| Compound | Space group | System | Functional | Remark | Volume [Å³ per atom] | experimental value |
|---|---|---|---|---|---|---|
| Fe$_2$Se$_3$O$_9$ | P6$_3$/m | - | DFT (r2SCAN) | not the ground state | 14.2 | volume = 14.04 Å³/atom (293 K, diffraction) |
| CrN | I4/mmm | -1.5% biaxial strain parallel to (001) | CHGNet 0.3.0 (machine-learned potential) | - | 8.8 | unstrained CrN (Fm-3m): volume = 8.92 Å³/atom (diffraction) |